Computed values

Pt8Pd, (110) film, about 12 Å thick ({100} on the underlying cubic axes), with Ru for the outermost Pt / GGA-PBEsol / density of states within about 0.2 eV of the Fermi level: 1.387 states/eV per atom
KTl2Br3 (Immm) / GGA-PBEsol (remark: without LO-TO splitting) / top optical phonon: 116 cm-1
(101) tetragonal tantalum molybdenum nitride TaMoN surface (P4/nmm), t_film = 11.4 Å / HSE (remark: doubtful) / density of states within about 0.2 eV of the Fermi level: 0.368 states/eV per atom
(112̄0) rhombohedral ordered Ga₀.₅Al₀.₅Bi surface (R3m), t_film = 9.0 Å / HSE / ionization energy: 4.52 eV
tetragonal platinum zinc antimonide Pt₆ZnSb (P4/mmm), neutral point defect V_Pt (next to 8 Pt, 2 Sb and 2 Zn), periodic cell with 32 atoms / SOGGA / density of states within about 0.4 eV of the Fermi level: 0.503 states/eV per atom
(112̄0) rhombohedral intermetallic CoCuAl₅ surface (R3m), t_film = 7.0 Å / GGA-PBEsol / computed band gap: 0.00 eV
(110) tetragonal intermetallic Ti₄AgAl₅ surface (P4/mmm), t_film = 8.0 Å / r²SCAN / density of states within about 0.2 eV of the Fermi level: 0.824 states/eV per atom
triclinic ordered SrTe₀.₇₅Se₁.₂₅ (P1) / MACE-MPA-0 (machine-learned potential) / bulk modulus: 29 GPa
orthorhombic cesium titanium phosphide Cs₂TiP₂ (Ibam), neutral point defect Hᵢ, 30-atom supercell, referenced to the pure elements / vdW-DF2 (remark: doubtful: it includes the strain energy of another functional's geometry) / defect formation energy: 0.68 eV
(112̄0) trigonal titanium cobalt nickel silicide Ti₂Co₂NiSi₄ surface (P3̄m1), t_film = 5.7 Å / LDA / density of states within about 0.2 eV of the Fermi level: 0.619 states/eV per atom
tetragonal intermetallic ZrRh₅Al₄ (P4/mmm) / LDA / density of states within about 0.2 eV of the Fermi level: 0.350 states/eV per atom
Ta3Nb4Mn (P4/mmm) / GGA-PBEsol / energy of formation: -0.01 eV/atom
TiCoSi (P31m), Rh substituting for Si (next to 6 Co and 3 Ti), 1 in 9 / r²SCAN / lattice constant a: 5.959 Å / lattice constant c: 3.766 Å / mean distance from the doped site to its 9 nearest neighbours: 2.462 Å / change in volume per atom: 1.267 %
(101̄1) rhombohedral barium calcium bismuth bromide BaCaBiBr surface (R3̄m), t_film = 9.0 Å / HSE / ionization energy: 4.01 eV
rhombohedral magnesium bismuth oxide MgBiO₃ (R3), point defect Li_Mg (site 1 of 2), sublattice concentration 1/8 / GGA-PBEsol / substitution energy: 2.60 eV
IrO3 (R-3c), (11-20) surface, 12.0 Å film / r2SCAN+D3(BJ)-ATM / work function: 6.79 eV
orthorhombic intermetallic Ca₃Zn₃Cd (Imm2) / optB88-vdW / energy of formation: -0.31 eV/atom
Ti3Au4 (I4/mmm) / PET-OMat-S (machine-learned potential) / volume: 17.1 Å³/atom
wolframite-type GaTaO4 (P2/c) / PBEsol0 / computed widest gap near the Fermi level: 5.859 eV / computed gap between filled and empty levels: 5.859 eV; vs expt.: band gap = 4.61 eV (powder, diffuse reflectance)
trigonal lithium gallium lead oxide LiGaPb₂O₆ (P3̄1m) / MACE-MPA-0 (machine-learned potential) / volume: 12.4 Å³/atom
(100) tetragonal Ni₆SiS₂ surface (I4mm), t_film = 5.2 Å / GGA-PBEsol / surface energy: 1.62 J/m2
monoclinic Ga₄Al₂P₃As₃ (Pm), point defect Si_P (site 1 of 3), sublattice concentration 1/6 / SevenNet-l3i5 (machine-learned potential) / substitution energy: 1.73 eV
tetragonal ZnAl₂Se₄ (zinc aluminum selenide) (P4̄2m), point defect Ga_Zn, sublattice concentration 1/8 / mBEEF / net spin moment of the cell: 0.999 μB / largest spin moment on one atom: 0.286 μB
tetragonal rubidium gadolinium telluride RbGdTe₄ (P4/nbm) / HSEsol / largest spin moment on one atom: 7.098 μB
hexagonal manganese rhodium arsenide MnRhAs (P6₃mc) / GGA-PBEsol / lattice constant a: 4.026 Å / lattice constant c: 6.303 Å / density: 8.738 g/cm³ / mean distance to the nearest neighbour: 2.468 Å / shortest distance between two atoms: 2.422 Å
monoclinic Pb₂HgS₂I₂ (C2/m) / r²SCAN / energy of formation: -0.68 eV/atom
CrB-type YGe (Cmcm), (100) surface, 10.6 Å film / HSE / computed band gap: 0.00 eV; vs expt.: bulk YGe (Cmcm): band gap = 0 eV (metallic, no gap)
φ-AgIn₂ (I4/mcm), point defect Na_In, sublattice concentration 1/16 / MS0 (remark: doubtful: it includes the strain energy of another functional's geometry) / substitution energy: -0.39 eV
trigonal Ti₃SiCN (P3̄m1), point defect Ge_C, sublattice concentration 1/8 / GGA-PBEsol / substitution energy: 4.32 eV
(100) tetragonal intermetallic NbAuAl surface (I4mm), t_film = 8.9 Å / r²SCAN / mean distance to the nearest neighbour: 2.615 Å / distance between the film's outermost nuclei: 7.386 Å / shortest distance between two atoms: 2.554 Å
TiV5CrMo (Immm) / GGA-PBEsol / volume: 13.3 Å³/atom
(112̄0) trigonal barium lanthanum nickel arsenide BaLaNi₂As₂ surface (P3̄m1), t_film = 6.2 Å / HSEsol / density of states within about 0.2 eV of the Fermi level: 0.684 states/eV per atom